Task: estimate the PW91 result for SrNi2Ge2 [I4/mmm, no. 139].
Answer: electronic density of states near the Fermi level (within about 0.2 eV) 0.630 states/eV per atom

Q: What does RPBE give for ScAlB4 [Pmmm, no. 47]?
A: The electronic density of states near the Fermi level (within about 0.2 eV) is 0.233 states/eV per atom.

Q: What does LDA give for LiSbS2 [Pmmm]?
A: The electronic density of states near the Fermi level (within about 0.2 eV) is 0.461 states/eV per atom and the Fermi velocity averaged over the Fermi surface is 4.760 10⁵ m/s.

Q: What does MS2 give for D022 niobium trialuminide [I4/mmm, no. 139] (+2.25% biaxial strain in the (001) plane, other dimensions held)?
A: The electronic density of states near the Fermi level (within about 0.2 eV) is 0.126 states/eV per atom, the strain-induced change in total energy is 16.86 meV atom⁻¹ and the average in-plane normal stress (+ tensile, − compressive) is 7.205 GPa.

Task: estimate the r2SCAN result for MnFeGaAs [P21, no. 4].
Answer: electronic density of states near the Fermi level (within about 0.2 eV) 0.539 states/eV per atom, spin polarisation in the vicinity of the Fermi level -15.15 % and highest spin magnetic moment among all atomic sites 2.541 μB

Task: estimate the PBE result for Pt4Pd [R-3m, no. 166] (-0.8% biaxial strain in the (0001) plane).
Answer: electronic density of states near the Fermi level (within about 0.2 eV) 1.849 states/eV per atom, strain-induced change in total energy 1.946 meV atom⁻¹ and average in-plane normal stress (+ tensile, − compressive) -2.661 GPa

Q: What does r2SCAN+rVV10 give for In3SbSe3Te3 [Pm, no. 6]?
A: The electronic density of states near the Fermi level (within about 0.2 eV) is 0.146 states/eV per atom.

Task: estimate the PBEsol result for TiFe [Pm-3m].
Answer: electronic density of states near the Fermi level (within about 0.2 eV) 0.294 states/eV per atom

Q: What does RPBE give for PtNi2Si6 [I4/mmm, no. 139] (at 4.5 GPa)?
A: The electronic density of states near the Fermi level (within about 0.2 eV) is 0.279 states/eV per atom.

Q: What does r2SCAN+SOC give for θ-tantalum nitride [P-6m2, no. 187] (+0.8% uniaxial strain along [1-100])?
A: The electronic density of states near the Fermi level (within about 0.2 eV) is 0.018 states/eV per atom.

Task: estimate the optB88-vdW result for WVS3Se [P3m1, no. 156] (+1.6% biaxial strain in the (0001) plane).
Answer: electronic density of states near the Fermi level (within about 0.2 eV) 0.262 states/eV per atom, spin polarisation in the vicinity of the Fermi level -42.72 % and highest spin magnetic moment among all atomic sites 0.770 μB

Q: What does PBEsol give for FeCo2Pd [P4mm, no. 99] (+3.6% biaxial strain in the (110) plane, other dimensions held)?
A: The electronic density of states near the Fermi level (within about 0.2 eV) is 0.937 states/eV per atom, the Fermi velocity averaged over the Fermi surface is 3.170 10⁵ m/s, the spin polarisation in the vicinity of the Fermi level is -63.61 % and the highest spin magnetic moment among all atomic sites is 2.930 μB.

Q: What does WC give for CoPtPd2Si4 [Pm, no. 6] (-0.75% uniaxial strain along [001])?
A: The electronic density of states near the Fermi level (within about 0.2 eV) is 0.265 states/eV per atom.

Task: estimate the LDA (VWN) result for PtGe2 (platinum digermanide) [Pnnm, no. 58].
Answer: electronic density of states near the Fermi level (within about 0.2 eV) 0.376 states/eV per atom

Task: estimate the LDA result for Hf2ZrTi2N5 [I4/mmm].
Answer: electronic density of states near the Fermi level (within about 0.2 eV) 0.387 states/eV per atom

Task: estimate the LDA+SOC result for GaInAs2 [P4/mmm].
Answer: electronic density of states near the Fermi level (within about 0.2 eV) 0.385 states/eV per atom and Fermi velocity averaged over the Fermi surface 8.932 10⁵ m/s

Task: estimate the LDA result for CaCu5-type lanthanum pentanickel.
Answer: electronic density of states near the Fermi level (within about 0.2 eV) 1.191 states/eV per atom and highest spin magnetic moment among all atomic sites 0.003 μB

Q: What does PBEsol give for BaMn2As2 (barium manganese arsenide) [I4/mmm, no. 139] (remark: not the ground state)?
A: The electronic density of states near the Fermi level (within about 0.2 eV) is 0.722 states/eV per atom, the spin polarisation in the vicinity of the Fermi level is -16.47 % and the highest spin magnetic moment among all atomic sites is 1.861 μB.
As measured, BaMn2As2 (tetragonal ThCr2Si2-type, I4/mmm) has an ordered moment of 3.88 μB (for Mn, 10 K, neutron powder diffraction).

Q: What does PW91 give for PtNi3SiGe3 [Pm]?
A: The electronic density of states near the Fermi level (within about 0.2 eV) is 0.351 states/eV per atom.

Task: estimate the PBE result for PtCoO2 [R-3m] (+3% uniaxial strain along [0001]) (remark: doubtful).
Answer: electronic density of states near the Fermi level (within about 0.2 eV) 0.229 states/eV per atom

Task: estimate the r2SCAN result for Si3CSn2 [P3m1, no. 156] (+4.5% biaxial strain in the (0001) plane, other dimensions held) (remark: doubtful: the average over energy may be far from the value at the Fermi level itself, and can even change the other way).
Answer: electronic density of states near the Fermi level (within about 0.2 eV) 0.079 states/eV per atom

Task: estimate the LDA result for TiGa3 [Pm-3m, no. 221].
Answer: electronic density of states near the Fermi level (within about 0.2 eV) 0.569 states/eV per atom

Q: What does BLYP give for AlNb3 [R-3m, no. 166] (on the lattice of AlMo3)?
A: The electronic density of states near the Fermi level (within about 0.2 eV) is 0.732 states/eV per atom and the Fermi velocity averaged over the Fermi surface is 4.951 10⁵ m/s.

Q: What does PBE give for PdPtSi2 [P21/m, no. 11] (-1.5% uniaxial strain along [010]) (remark: doubtful: the k-mesh, or the interpolation on it, may be too coarse)?
A: The electronic density of states near the Fermi level (within about 0.2 eV) is 0.246 states/eV per atom.